Computed values

When a 2D sheet of Pt2Sn2S4Te3Se (+4.5% uniaxial strain along the shortest lattice vector) is calculated with PBEsol, the resulting in-plane strain in the transverse direction is -1.083 %.
When SnSi5 [P3m1] is calculated with GFN1-xTB (tight binding), the bulk modulus B0 is 76 GPa.
We ran r2SCAN on V2SnLiF9 [C2/c] and found that its maximum spin magnetic moment on a single atom is 1.940 μB.
When a 2D sheet of AuHO2 (+1.5% uniaxial strain along the shortest lattice vector) is calculated with r2SCAN, the theoretical band gap Eg is 1.55 eV.
When Ce2YScO6 [P3m1] (at 2 GPa) is calculated with CHGNet 0.3.0 (machine-learned potential), the mean atomic volume is 13.8 Å^3/atom.
When AgSbO2 [C2/m] is calculated with SevenNet-0 (machine-learned potential), the mean atomic volume is 18.2 Å^3/atom.
We ran r2SCAN on Ni3IrSi8 [R-3m] and found that its average DOS within approximately ±0.4 eV of the Fermi level is 0.224 states/eV per atom.
When Al2WTi [P3m1] is calculated with PET-MAD-S 1.6 (machine-learned potential) (remark: without LO-TO splitting), the ω_max(Γ) is 379 cm^-1.
We ran MACE-MPA-0 (machine-learned potential) on Nb2AsP [Imm2] and found that its Voigt–Reuss–Hill shear modulus is 99.84 GPa and its isotropic Young's modulus in the Voigt–Reuss–Hill (VRH) scheme is 256.2 GPa.
When Si [Ia-3] (external pressure of 3 GPa) is calculated with PBEsol, the mean atomic volume is 17.6 Å^3/atom. Measurements on Si (Ia-3) at ambient pressure find a volume of 18.26 Å³/atom (diffraction).
When AlGa2InAs4 [Cm] is calculated with HSE03, the theoretical Eg (direct) is 0.853 eV.
When a sheet of GeSc2Te4 is calculated with PBE, the work function Φ is 4.87 eV.
When MgSr2Ge2O7 melilite (+1% axial strain in the [001] direction) is calculated with rigid-ion Morse (force field), the energy relative to the unstrained structure is 0.334 meV per atom and the axial stress under uniaxial loading (tensile positive) is 0.680 GPa.
When NiPd [R-3m] is calculated with rVV10, the theoretical band gap Eg is 0.00 eV.
We ran PET-OMat-S+D3(BJ) (machine-learned potential) on Zr3Si3N8 [R3] and found that its lowest Γ-point phonon frequency excluding acoustic modes (imaginary reported as negative) is 105.4 cm^-1.
We ran PBE on TaScPb2O6 [Amm2] and found that its harmonic average of the effective mass of holes over crystal directions is 0.630 m_0.
We ran rev-vdW-DF2 on AlB3N2As2 [Pmm2] and found that its theoretical band gap Eg is 0.35 eV.
We ran HSE06 on ZnMg3O4 [P4/mmm] (external pressure of 10 GPa) and found that its theoretical Eg (direct) is 5.832 eV.
When NaTl-type ZnLi [Fd-3m] is calculated with r2SCAN (remark: without LO-TO splitting), the ω_max(Γ) is 405 cm^-1.
We ran r2SCAN on B2 AlCo [Pm-3m] and found that its average DOS within approximately ±0.2 eV of the Fermi level is 0.357 states/eV per atom and its average Fermi velocity is 3.266 10⁵ m/s.
When WTaS2Se2 [P3m1] (+1.5% isotropic strain within the (0001) plane) is calculated with WC, the average DOS within approximately ±0.2 eV of the Fermi level is 0.432 states/eV per atom.
We ran PBE on FeRbPBr [Cc] (remark: doubtful) and found that its average DOS within approximately ±0.2 eV of the Fermi level is 0.621 states/eV per atom.
We ran PBEsol on PtHfSi [F-43m] (in the TiPtSi lattice) and found that its nearest-neighbor distance averaged over all atoms is 2.529 Å and its average Hf-site bond length (4 nearest neighbors) is 2.529 Å.
When WMn [R-3m] is calculated with PBEsol (remark: not the ground state), the theoretical band gap Eg is 0.00 eV.